Calculated properties

[BEEF-vdW] zinc-blende HgSe (remark: without LO-TO splitting): highest Γ-point phonon frequency = 103 cm-1; vs measured: highest zone-centre phonon 132 cm⁻¹ (far-infrared reflectivity)